- hexagonal Na3Sb: rSCAN computed minimum vertical band gap 0.841 eV [lab value: band gap = 1.1 eV (hexagonal, n-type photocathode)]
- ordered Sc0.5In0.5N (P-4m2, No. 115), +2% biaxial strain in the (001) plane, other dimensions held: PBEsol strain energy E_s 10.33 meV per atom, average in-plane normal stress (+ tensile, − compressive) 5.688 GPa
- sphalerite (ZnS), -1% uniaxial strain along [110]: r2SCAN hole conductivity effective mass (directional harmonic mean) 0.399 m₀, strain energy E_s 0.625 meV per atom, σ (uniaxial, tension positive) -0.956 GPa [lab value: unstrained ZnS (zincblende, F-43m): hole mass = 0.59 m_e (300 K)]
- cubic RuSe2: PBEsol average volume per atom 17 Å³/atom [lab value: volume = 17.42 Å³/atom (diffraction)]
- B2 PdCu, -2% uniaxial strain along [110]: MEAM (force field) average volume per atom 13 Å³/atom [lab value: unstrained PdCu (Pm-3m): volume = 13.34 Å³/atom (diffraction)]
- CaPd2P2 (I4/mmm, No. 139): optB88-vdW N(E) within ~0.2 eV of E_F 0.380 states/eV per atom
- rock-salt CdO: PBEsol ν_VRH 0.349, longitudinal sound velocity v_l (polycrystalline) 5.090 km/s, transverse wave speed c_T in a polycrystalline solid 2.450 km/s, Debye temperature derived from elastic moduli 348.5 K [lab value: Debye temperature = 415 K (cubic)]
- BaMg2Bi2 (P-3m1, No. 164): PBEsol lattice parameter along the a axis 4.853 Å, lattice parameter c 8.165 Å, ρ 6.023 g/cc, average nearest-neighbor distance ⟨d_NN⟩ 3.069 Å [lab value: a = 4.86, c = 8.22 Å (diffraction), density = 5.95 g/cm³ (Al2CaSi2 type, X-ray density)]
- GaBP2 (P3m1): PBEsol lattice parameter along the a axis 3.488 Å, lattice parameter c 5.907 Å, ρ 3.801 g/cc, average nearest-neighbor distance ⟨d_NN⟩ 2.074 Å, d_min(Ga–first shell) 2.246 Å, longest center-to-vertex distance in the Ga coordination polyhedron 2.332 Å
- Li2CN2 (I4/mmm), +5.4% shear strain between [100] and [001]: WC computed bandgap energy 3.9 eV
- zinc-blende CdTe (F-43m, No. 216): PBEsol electron effective mass 0.05 m₀ [lab value: electron mass = 0.096 m_e (cubic)]
- rock-salt ScS: PBEsol average volume per atom 17 Å³/atom [lab value: volume = 17.23 Å³/atom (diffraction)]
- ScPbSe2 (P4/mmm, No. 123): PBEsol ρ 6.992 g/cc, average nearest-neighbor distance ⟨d_NN⟩ 2.892 Å, mean nearest-neighbour (NN) distance of scandium for a coordination number of 6 2.898 Å, mean nearest-neighbour (NN) distance of lead for a coordination number of 6 2.898 Å
- hcp Zn (P63/mmc, No. 194), at 15 GPa: PBEsol N(E) within ~0.2 eV of E_F 0.164 states/eV per atom, mean Fermi speed 14.88 10⁵ m/s, isotropically averaged Drude plasma energy 9.524 eV, Drude ħω_p (ab-plane component) 8.313 eV, intraband plasma frequency ω_p (E ∥ c) 11.57 eV, ρ_0λ averaged over transport directions 8.834 10⁻¹⁶ Ω m² [lab value: Zn (P63/mmc) at ambient pressure: plasma energy = 10.01 eV, plasma energy = 10 eV]
- galena (PbS) (Fm-3m): B3LYP computed bandgap energy 1.4 eV [lab value: band gap = 0.41 eV (bulk)]
- ordered AlP0.5Sb0.5 (P-4m2, No. 115): r2SCAN+rVV10 computed bandgap energy 0.9 eV
- ordered Ta0.5Nb0.5N (P-6m2, No. 187): PBEsol ρ 11.77 g/cc, average nearest-neighbor distance ⟨d_NN⟩ 2.214 Å, lattice parameter along the a axis 2.929 Å, lattice parameter c 5.731 Å, mean bond length between the N site and its 6 nearest neighbours 2.216 Å
- Al3P2As (I-4m2): r2SCAN average volume per atom 21 Å³/atom
- face-centered tetragonal In: RPBE N(E) within ~0.2 eV of E_F 0.487 states/eV per atom, mean Fermi speed 14.05 10⁵ m/s, second-order elastic constant C11 27.02 GPa, second-order elastic constant C12 26.96 GPa, second-order elastic constant C13 28.58 GPa, second-order elastic constant C33 34.16 GPa [lab value: C11 = 44.5 GPa (single crystal, 293 K), C12 = 40.06 GPa (tetragonal, single crystal, 300 K, adiabatic), C13 = 41.51 GPa (tetragonal, single crystal, 300 K, adiabatic), C33 = 45.15 GPa (tetragonal, single crystal, 300 K, adiabatic)]
- TiMoN2 (P-6m2), on the lattice of HfMoN2: PBEsol computed bandgap energy 0.0 eV
- ordered In0.5Al0.5N (P3m1, No. 156), -2.4% biaxial strain in the (10-10) plane: PBEsol on HSE06 bands + spin-orbit coupling μ_n (directional avg., T = 300 K) 766.3 cm²/(V s), average electron mobility in the strained plane at 300 K 751.9 cm²/(V s), μ_e at 300 K (⊥ strained plane) 795.3 cm²/(V s), hole mobility at 300 K averaged over x, y and z 57.88 cm²/(V s), μ_h (strain-plane average, 300 K) 71.47 cm²/(V s), hole mobility perpendicular to the strained plane at 300 K 30.71 cm²/(V s)
- Cd2MgS3 (I-4m2): PBEsol ρ 3.981 g/cc, average nearest-neighbor distance ⟨d_NN⟩ 2.486 Å, lattice parameter along the a axis 4.091 Å, lattice parameter c 17.21 Å, mean bond length between the Mg site and its 4 nearest neighbours 2.449 Å
- D022 NbAl3 (I4/mmm): PBE+rVV10L N(E) within ~0.2 eV of E_F 0.135 states/eV per atom
- WRu2Al (Fm-3m, No. 225): PET-OMAD-S (machine-learned potential) compression modulus 259 GPa